Ni7 Si4 Sr3 (P6₃/mmc, hexagonal)
functional: r2SCAN+rVV10, from the Fermi surface
average unscreened plasma frequency: 5.11 eV

beta-SrBr2 (Fm-3m)
functional: r2SCAN+rVV10
enthalpy of formation: -2.4 eV per atom
experiment: SrBr2 (P4/n): formation enthalpy -171 kcal/mol (298 K)

Cu1 Li2 O4 Ta1 (P2₁/c, monoclinic)
functional: r2SCAN
calculated E_gap: 2.4 eV

orthorhombic Ag₂CrO₄
functional: DD-r2SCANH with spin-orbit coupling
calculated E_gap: 2.5 eV
experiment: band gap 1.8 eV (295 K, optical absorption edge)